Simulation summary

formula; symmetry; system; observed; theory; remark; highest phonon wavenumber at q = 0 (without LO–TO splitting) [cm^-1]
PbSiCl6; P312; -; -; PBEsol+D3; without LO-TO splitting; 404
zinc-blende InP; F-43m; +1.2% shear strain between [110] and [001]; unstrained InP (zinc blende, F-43m): highest zone-centre phonon = 302 cm⁻¹ (confocal micro-Raman); DFT-r2SCAN; without LO-TO splitting; 297
rock-salt ScP; Fm-3m; -; -; DFT-PBE; without LO-TO splitting; 302
Cd3SnTe4; P4/mmm; -; -; DFT-PBE; without LO-TO splitting; 116
ordered GaTe0.25Se0.75; P3m1; biaxially strained by -3% in the (0001) plane, cell otherwise fixed; -; PBE+D3(BJ); without LO-TO splitting; 309
yttrium orthoaluminate; R-3c; biaxially strained by +2.25% in the (0001) plane, cell otherwise fixed; -; SevenNet-0+D3(BJ) (machine-learned potential); without LO-TO splitting; 707
Al2Sn; Pnnm; -; -; DFT-PBE; without LO-TO splitting; 295
ordered Cd0.5Zn0.5Te; R3m; -0.75% (0001) biaxial strain; -; DFT-PBEsol; without LO-TO splitting; 182
ordered CuAl0.5Ga0.5O2; P-3m1; -; -; DFT-PBE; without LO-TO splitting; 747
AlB2N3; P63/mmc; at 6 GPa; -; SevenNet-l3i5+D3(BJ) (machine-learned potential); without LO-TO splitting; 1422
HfTa5C6; P-3m1; -; -; PET-MAD-S 1.6 (machine-learned potential); without LO-TO splitting; 650
ordered W0.5Mo0.5S2; P-6m2; -; -; rVV10; without LO-TO splitting; 444
MgGeSi2O7; C2; -; -; MACE-MPA-0 (machine-learned potential); without LO-TO splitting; 1055
ordered Cd0.5Zn0.5Se0.5Te0.5; R3m; -0.8% (0001) biaxial strain; -; PET-MAD-S 1.6 (machine-learned potential); without LO-TO splitting; 204
TaZrC2; P4/mmm; shear strain of +2.25% between the [001] and [110] directions; -; PET-OMAD-S (machine-learned potential); without LO-TO splitting; 642
BiTh2N2; I4/mmm; at 2 GPa; -; DFT-PBEsol; without LO-TO splitting; 557
InAlSb2; P-4m2; -; -; PET-MAD-S 1.6 (machine-learned potential); without LO-TO splitting; 307
ordered In0.5Ga0.5Sb; P3m1; +2% (0001) biaxial strain; -; WC; without LO-TO splitting; 198
Ca4AsNbS8; C2/m; -; -; PET-MAD-S 1.6 (machine-learned potential); without LO-TO splitting; 374
cubic perovskite cesium tin fluoride; -; -; -; DFT-PBEsol; without LO-TO splitting; 114
Pb3Tl2O5F2; I4/mmm; -; -; DFT-PBEsol; without LO-TO splitting; 580
zinc-blende indium antimonide; -; -; highest zone-centre phonon = 184.8 cm⁻¹; RPBE; without LO-TO splitting; 166
ordered Hf0.5Ti0.5N; P4/mmm; -0.8% uniaxial deformation along [110]; -; PET-OMat-S (machine-learned potential); without LO-TO splitting; 556
VWC2; Pmm2; -; -; PET-OMat-S (machine-learned potential); without LO-TO splitting; 643
molybdenum phosphide; P-6m2; -2.4% strain along [0001], no Poisson relaxation; unstrained MoP (P-6m2): highest zone-centre phonon = 409 cm⁻¹ (single crystal, Raman at room temperature); SevenNet-0 (machine-learned potential); without LO-TO splitting; 365
KNaH2; P4/mmm; -; -; PET-OMat-S (machine-learned potential); without LO-TO splitting; 796
LiNaSe; F-43m; -2.25% (001) biaxial strain; -; DFT-PBE; without LO-TO splitting; 255
ZrGeSiO6; P2; -; -; MACE-MPA-0 (machine-learned potential); without LO-TO splitting; 979
VTaK2O6; P4mm; -; -; PET-OMat-S (machine-learned potential); without LO-TO splitting; 925
TaTiC2; P4/mmm; in the ZrTaC2 lattice; -; PET-MAD-S 1.6 (machine-learned potential); without LO-TO splitting; 488
InAg; C2/m; -2.4% (001) biaxial strain; -; DFT-PBEsol; without LO-TO splitting; 163
AlCuRu; P3m1; at 9 GPa; -; DFT-r2SCAN; without LO-TO splitting; 378